{"compound": "Mg2In2O5", "space_group": "R3m", "method": "HSE", "calculated band gap Eg [eV]": 2.95}
{"compound": "BaPd4O8", "space_group": "R-3m", "system": "cell parameters taken from BaNi4O8", "method": "HSE", "remark": "doubtful: a missing or small moment may come from starting with too little spin, or none", "calculated band gap Eg [eV]": 0.00}
{"compound": "Cu2CdSnSSe3", "space_group": "Cm", "method": "HSE", "calculated band gap Eg [eV]": 0.81}
{"compound": "AlSiP", "space_group": "P3m1", "system": "uniaxial [0001] strain of -1.5%", "method": "DD-PBE0", "calculated band gap Eg [eV]": 1.52}
{"compound": "PtCoO2 delafossite", "system": "+2.25% [0001]/[11-20] shear strain", "method": "HSE", "calculated band gap Eg [eV]": 0.00, "expt.": "unstrained PtCoO2 (delafossite 3R, R-3m): band gap 0 eV (metallic, no gap)"}
{"compound": "W3Te5S", "space_group": "Cm", "method": "r2SCAN+rVV10", "calculated band gap Eg [eV]": 0.95}
{"compound": "ordered Cs0.2Rb0.8I", "space_group": "Immm", "method": "HSE12s", "calculated band gap Eg [eV]": 4.81}
{"compound": "W3VC4", "space_group": "Cmm2", "method": "PBEsol+DMFT", "calculated band gap Eg [eV]": 0.00}
{"compound": "ordered CuGa0.5Al0.5OSe", "space_group": "C2", "method": "HSE", "remark": "doubtful", "calculated band gap Eg [eV]": 0.86}
{"compound": "CsKS", "space_group": "P4/nmm", "method": "r2SCAN+D3(BJ)", "calculated band gap Eg [eV]": 2.98}
{"compound": "ordered Cs0.5Li0.5CuBr2", "space_group": "I222", "system": "uniaxial [100] strain of +0.5%", "method": "vdW-DF3-opt1", "calculated band gap Eg [eV]": 2.19}
{"compound": "Mg10GdY", "space_group": "C2/m", "method": "HSE", "calculated band gap Eg [eV]": 0.00}